Computed values

Formula & Space group & expt. & Method & Result \\
\hline
lithium fluoride (LiF) & P6$_3$mc, No. 186 & LiF (Fm-3m): band gap = 14.0 eV & HSE & theoretical E$_g$^dir 10.08 eV \\
Br1 Ca1 Cl1 & Pca2$_1$, No. 29 & - & r2SCAN+rVV10 & theoretical E$_g$^dir 5.15 eV \\
Al1 As1 O4 & Cmmm, No. 65 & - & HSE & theoretical E$_g$^dir 3.58 eV \\
Ge1 I3 Rb1 & Cc, No. 9 & - & HSE & theoretical E$_g$^dir 2.72 eV; theoretical fundamental gap including spin–orbit effects 2.48 eV \\
Ga1 O4 Sb1 & P2$_1$2$_1$2, No. 18 & Ga1 O4 Sb1 (tetragonal, P42/mnm): density = 6.54 g/cm³ (powder, experimental density) & HSE & theoretical E$_g$^dir 3.43 eV; density ρ 6.70 g/cc; decomposition energy (negative if stable) 19 meV/atom \\
Bi1 Br1 S1 & Pnma, No. 62 & density = 6.83 g/cm³ (298 K, X-ray); Bi1 Br1 S1 (Pnma): smallest direct gap = 2.03 eV (film, photothermal deflection spectroscopy) & HSE06+D3 & theoretical E$_g$^dir 2.84 eV; density ρ 6.87 g/cc; decomposition energy (negative if stable) -41 meV/atom \\
ordered Hf$_{0.5}$Zr$_{0.5}$O$_2$ & P2$_1$/c, No. 14 & - & HSE & theoretical E$_g$^dir 5.37 eV \\
silver zinc vanadium oxide (AgZnVO$_4$) & I$\bar{4}$, No. 82 & - & r²SCAN & theoretical E$_g$^dir 2.58 eV \\